* cubic SnTe2 [#227]: DFT-LDA lattice parameter a 11.24 Å, ρ 6.999 g/cm^3, mean nearest-neighbour distance 2.959 Å, shortest bond length from Te to its first coordination sphere 2.959 Å, longest Te bond length in the first coordination shell 2.959 Å
* trigonal YGe2SbTe5 [#156], +1.6% uniaxial strain along [0001]: rev-vdW-DF2 V/N 31 Å³/atom
* orthorhombic Ti2PbCaO6 [#25]: DFT (r2SCAN) V/N 13 Å³/atom
* monoclinic Bi4SSe3I4 [#6]: PET-MAD-S 1.6+D3(BJ) (machine-learned potential) heat of formation -0.6 eV per atom
* Ag3CuAl8 [C222], -1.6% biaxial strain in the (001) plane: PET-OMAD-S (machine-learned potential) V/N 16 Å³/atom
* tetragonal HfSiO4 [#109]: DFT (PBE) V/N 10 Å³/atom; vs expt.: HfSiO4 (I41/amd): volume 10.73 Å³/atom (diffraction)
* Zn2HgS2Te [P3m1]: PET-OMAD-S (machine-learned potential) V/N 24 Å³/atom
* hexagonal ZrTa4N5 [#187]: DFT (PBEsol) D(E) averaged from about 0.2 eV below to about 0.2 eV above EF 0.220 states/eV per atom
* orthorhombic In8P7As [#42], +1% biaxial strain in the (001) plane: PET-OMAD-S (machine-learned potential) V/N 26 Å³/atom
* Hg6SeTe5 [Cm]: DFT (PBEsol) heat of formation -0.2 eV per atom
* orthorhombic Sc5Y3N8 [#35]: HSE03 theoretical bandgap 0.7 eV
* trigonal Hf5Ti3C4 [#156]: DFT (PBE) heat of formation -0.6 eV per atom
* monoclinic Zr2N2O [#11], +3% biaxial strain in the (001) plane, other dimensions held: PET-MAD-S 1.6 (machine-learned potential) (remark: without LO-TO splitting) highest optical phonon frequency at Γ 671 1/cm
* monoclinic Zn2Mg3O5 [#12], +3% uniaxial strain along [001]: rigid-ion Morse (force field) energy difference ΔE with respect to the unstrained lattice 7.315 meV/atom, longitudinal stress in uniaxial tension (+) or compression (−) 8.469 GPa
* tetragonal Cd2SSe [#123]: PBEsol+D3 V/N 21 Å³/atom
* hexagonal Ni6ScAsP3 [#187]: rev-vdW-DF2 V/N 12 Å³/atom
* rhombohedral PtPbF6 [#166]: DFT (PBE) V/N 14 Å³/atom
* monoclinic Zn3SnO4 [#12]: DFT-LDA ρ 6.914 g/cm^3, mean nearest-neighbour distance 2.085 Å, lattice parameter a 10.13 Å, b 3.018 Å, c-axis lattice parameter 6.014 Å, angle β between the conventional lattice vectors a and c 98.35 °
* hexagonal TaZrN2 [#187]: DFT-LDA V/N 11 Å³/atom
* trigonal Al2GaSb3 [#156]: PBE+D3(BJ)-ATM+SOC V/N 29 Å³/atom
* monoclinic ScCN [#12]: DFT (PBEsol) V/N 11 Å³/atom
* tetragonal PbSiGe2 [#115], on the lattice of SnSiGe2: DFT (PBE) C44 36.97 GPa
* Sc2InAlO6 [P-6m2]: mBJ electron effective mass 0.72 m_e
* rhombohedral SnPbSSe [#160]: DFT (r2SCAN) heat of formation -0.5 eV per atom
* hexagonal GaInLu2O6 [#187]: DFT (r2SCAN) electron effective mass 0.35 m_e
* trigonal ZnBaO2 [#152], -0.75% biaxial strain in the (0001) plane: DFT (PBE) lattice parameter a 5.925 Å, c-axis lattice parameter 6.880 Å, ρ 5.590 g/cm^3, mean nearest-neighbour distance 2.127 Å, shortest bond length from Zn to its first coordination sphere 1.944 Å, longest Zn bond length in the first coordination shell 2.062 Å; vs expt.: unstrained ZnBaO2 (P3121): a = 5.927, c = 6.707 Å (diffraction)
* α-GeSe: PET-OMAD-S (machine-learned potential) (remark: doubtful: it includes the strain energy of another functional's geometry) heat of formation -0.2 eV per atom; vs expt.: formation enthalpy -50.3 kJ/mol, or -0.261 eV/atom (298.15 K, fluorine combustion calorimetry)
* monoclinic W2InCuO8 [#15], +2.4% biaxial strain in the (100) plane: WC theoretical min. direct gap 0.733 eV
* tetragonal SnPbLi2 [#123], -3% uniaxial strain along [110]: DFT (PBE) longitudinal stress in uniaxial tension (+) or compression (−) -1.311 GPa
* monoclinic Sb2AsPO10 [#5], -1.5% uniaxial strain along [001]: HSE06@PBE theoretical min. direct gap 3.970 eV
* CdHg3S2Se2 [P3m1]: Stillinger-Weber (force field) (remark: without LO-TO splitting) highest optical phonon frequency at Γ 357 1/cm
* trigonal MoSeS [#164], +3.6% biaxial strain in the (0001) plane: PBE+D3(BJ) lowest optical phonon frequency at Γ (imaginary shown as negative) 29.76 1/cm